DFT results

PBEsol gives CsYTe2 (R-3m) a static dielectric constant ε$_{0}$ of 13.3.
rSCAN gives cubic potassium tantalate (Pm$\bar{3}$m) an electron effective mass of 0.40 m_0. As measured, it has an electron mass of 0.5 m_e (density-of-states, degenerate n-type, Schottky barrier tunnelling).
PBEsol predicts that stishovite (silica) (-1% uniaxial strain along [100]) has a theoretical min. direct gap of 5.541 eV. Experiment gives unstrained SiO2 (P42/mnm) an optical gap of 8.75 eV (single crystal, 290 K, optical absorption threshold).
PBE gives rutile-type osmium dioxide (at 7.5 GPa) a volume of 10.5 Å³/atom. When OsO2 (P42/mnm) at ambient pressure is measured, the volume is 10.75 Å³/atom (diffraction).
PBE gives rhombohedral GeSiC$_{2}$ (R3m) (+2.4% biaxial strain in the (0001) plane) an electron effective mass of 0.34 m_0.
PBE predicts that Ga2NP (R3m) (on the lattice of Al2NP) has a theoretical band gap of 0.00 eV.
LAK predicts that rhombohedral potassium niobate (-2.25% biaxial strain in the (0001) plane, other dimensions held) has an E$_{strain}$ of 15.46 meV atom⁻¹ and a ⟨σ$_{∥}$⟩ (tension positive) of -8.047 GPa.
PBE+D3(BJ) predicts that α-calcium fluoride (+3% biaxial strain in the (001) plane) has a theoretical band gap of 6.94 eV. Experiment gives unstrained CaF2 (Fm-3m) a band gap of 12.0 eV (298 K).
revPBE gives tetragonal diplatinum silicide (I4/mmm) (-1.5% biaxial strain in the (001) plane) a volume of 15.7 Å³/atom. As measured, unstrained Pt2Si (I4/mmm) has a volume of 15.49 Å³/atom (diffraction).
r2SCAN predicts that rhombohedral NaP$_{3}$ (R$\bar{3}$m) (remark: doubtful: it relaxed to a cell whose proportions differ from the given one's by over 8%) has a volume of 31.6 Å³/atom.
r2SCAN predicts that Hf2TiCN2 (P-3m1) (on the lattice of Hf2ZrCN2) has a ρ × λ parallel to the c axis of 12.64 10⁻¹⁶ Ω m².
MACE-MPA-0 (machine-learned potential) predicts that rhombohedral AlInO$_{3}$ (R3m) (-1.2% biaxial strain in the (0001) plane) has an E$_{strain}$ of 3.432 meV atom⁻¹ and a ⟨σ$_{∥}$⟩ (tension positive) of -4.159 GPa.